First-principles data

Formula, Space group, System, lab value, Method, Remark, Result
L10 NiPt, "P4/mmm, #123", -, "Ni0.5Pt0.5 (alloy, Fm-3m): ordered moment 0.28 μB (for Ni, magnetic diffuse neutron scattering)", DFT (r2SCAN), -, density of states within about 0.4 eV of the Fermi energy 1.027 states/eV per atom; degree of spin polarisation around EF -60.18 %; maximum local spin moment 0.963 μ_B
Ca2 Pt3 Zn1, "R3̄m, #166", "neutral point defect Nᵢ, 24 atoms per supercell", -, DFT (r2SCAN), -, max. displacement of host atoms 0.404 Å
Ag1 Au6 Zr1, "C2/m, #12", -, -, optPBE-vdW, -, density of states within about 0.4 eV of the Fermi energy 0.402 states/eV per atom
Ti2FePt, P4/mmm, "(110) surface, 10.1 Å film", -, DFT (r2SCAN), -, surface energy per unit area 2.23 J/m²
Ag1 Au1 Cu1 Sn1, "P2₁/m, #11", -, -, PET-OMAD-S (machine-learned potential), without LO-TO splitting, maximum zone-center phonon frequency (no LO-TO splitting) 171 1/cm
Ag1 Mg1 Zn2, "I4/mmm, #139", "point defect Al_Zn, 1 out of 16", -, DFT (PBEsol), -, substitution energy E_sub 0.19 eV
Cl3 F1 K2 V1(010) surface, "Immm, #71", 4.9-Å-thick slab, -, DFT (PBEsol), not the ground state, surface energy per unit area 0.25 J/m²
CsLiPbSe2, -, "(001) film, about 10 Å thick (on the ordered crystal's own axes), with Tl for the outermost Cs", -, hybrid DFT (HSE06), -, calculated band gap 1.58 eV
SrAuSi, P-3m1, "Ba substituting for Sr, 1 in 18", -, hybrid DFT (HSE06), doubtful: it includes the strain energy of another functional's geometry, substitution energy E_sub 0.17 eV
La2Au3AgSi4, P-4m2, -, -, r²SCAN+rVV10, -, density of states within about 0.4 eV of the Fermi energy 0.305 states/eV per atom
Pd4 Yb3, "R3̄, #148", "neutral point defect Heᵢ, 28 atoms per supercell", -, DFT (r2SCAN), -, density of states within about 0.4 eV of the Fermi energy 0.330 states/eV per atom
Se4 Sn1 Ti1, "C2/m, #12", "sheet, 2-layer", -, HSE12, -, density of states within about 0.2 eV of the Fermi energy 0.151 states/eV per atom
Nb1 O8 Ta1 Ti2(010) surface, "Immm, #71", 9.9-Å-thick slab, -, DFT (r2SCAN), -, work function Φ 4.47 eV
gadolinium orthoniobate, "P2/c, #13", -, -, MACE-MPA-0+D3(BJ) (machine-learned potential), -, heat of formation -3.29 eV/atom
Ag2 In2 Sn1(100) surface, "P4/mbm, #127", 4.1-Å-thick slab, -, hybrid DFT (HSE06), doubtful: it includes the strain energy of another functional's geometry, surface energy per unit area 0.56 J/m²
Pt2 Ti1 Zn2, "C2/m, #12", -, -, mBEEF, doubtful: it includes the strain energy of another functional's geometry, heat of formation -0.69 eV/atom